DFT results

With HSE, we obtain for Se(Te) in a sheet of WTe2 (12.5% Se) a calculated maximum gap around the Fermi energy of 1.549 eV and a calculated energy separation between the highest filled and lowest empty states of 1.549 eV.

With TPSS, we obtain for neutral P(i) in Ga3P2As (C2/m, #12) (36-atom cell) a calculated maximum gap around the Fermi energy of 0.233 eV and a calculated energy separation between the highest filled and lowest empty states of 0.000 eV.

With HSE, we obtain for neutral Cd(i) in ordered CdS0.875Se0.125 (Pmm2, #25) (32-atom cell) a calculated maximum gap around the Fermi energy of 1.237 eV and a calculated energy separation between the highest filled and lowest empty states of 0.261 eV.

Calculations on Ge substituting for Si in BaSiO3 (P212121) (1 in 8) with r2SCAN+rVV10 (remark: doubtful: the cell isn't fully relaxed) yield a calculated maximum gap around the Fermi energy of 5.095 eV and a calculated energy separation between the highest filled and lowest empty states of 5.095 eV.

Experimentally, CuAlTe2 (I-42d) has a band gap of 2.06 eV. Calculations on chalcopyrite CuAlTe2 with AM05 yield a calculated maximum gap around the Fermi energy of 1.153 eV and a calculated energy separation between the highest filled and lowest empty states of 1.153 eV.

Calculations on Sb(Te) in CsRbTe (P4/nmm, #129) (1 in 8) with r²SCAN (remark: doubtful: the run may have ended in a false, metastable or unconverged electronic or spin state) yield a calculated maximum gap around the Fermi energy of 1.347 eV and a calculated energy separation between the highest filled and lowest empty states of 0.000 eV.

Calculations on S(O) (site 2 of 3) in SrTa4O11 (P6_322, #182) (1 in 22) with SCAN0 yield a calculated maximum gap around the Fermi energy of 4.834 eV and a calculated energy separation between the highest filled and lowest empty states of 4.834 eV.

Measurements on undoped Zn3Ta2O8 (C2/c) find a band gap of 4.5 eV (powder, UV-Vis diffuse reflectance). Calculations on Co(Ta) in Zn3Ta2O8 (C2/c, #15) (1 in 4) with DD-RSH-CAM (remark: doubtful) yield a calculated maximum gap around the Fermi energy of 3.560 eV.

Calculations on As(O) in a sheet of GeO (12.5% As) with HSE yield a calculated maximum gap around the Fermi energy of 1.845 eV and a calculated energy separation between the highest filled and lowest empty states of 0.000 eV.

Calculations on Ga7SeN8 (Cm, #8) (middle pair) with GW (G0W0 from r2SCAN) yield a calculated maximum gap around the Fermi energy of 2.028 eV and a calculated energy separation between the highest filled and lowest empty states of 2.028 eV.

Calculations on Pb7SnS6Se2 (P2/m) with GW (G0W0 from r2SCAN) yield a calculated maximum gap around the Fermi energy of 0.413 eV and a calculated energy separation between the highest filled and lowest empty states of 0.413 eV.

With TPSS, we obtain for sinoite (Si2N2O) a calculated maximum gap around the Fermi energy of 5.349 eV and a calculated energy separation between the highest filled and lowest empty states of 5.349 eV.